Computed values

- PbBr2 in Cmce, +1% biaxial strain in the (001) plane, other dimensions held: rev-vdW-DF2 calculated bandgap 2.38 eV [measured: unstrained PbBr2 (Pnma): optical gap = 3.93 eV (8 K, two-photon excitation spectroscopy)]
- WSSe, freestanding sheet, uniaxially strained by +4% along a shortest lattice vector: vdW-DF-C09 calculated bandgap 1.59 eV
- high quartz (SiO2), +1% isotropic strain within the (11-20) plane: DFT-HSE06 calculated bandgap 7.49 eV [measured: unstrained SiO2 (quartz, P3121): band gap = 9.0 eV (approximate)]
- cubic perovskite CaTiO3: DFT-HSE06 calculated bandgap 3.32 eV [measured: CaTiO3 (Pnma): band gap = 3.24 eV (powder, diffuse reflectance)]
- geikielite (MgTiO3) in R-3: HSEsol calculated bandgap 5.17 eV [measured: band gap = 3.7 eV (geikielite)]
- MnS in P6_3/mmc, no. 194, in the unit cell of MnSe: DFT-PBEsol calculated bandgap 0.30 eV
- InBN2 in Pmmn: DFT-r2SCAN calculated bandgap 0.87 eV
- Cs2ZrWCl6 in P-3m1, on the lattice of Cs2TiWCl6: DFT-PBE calculated bandgap 0.44 eV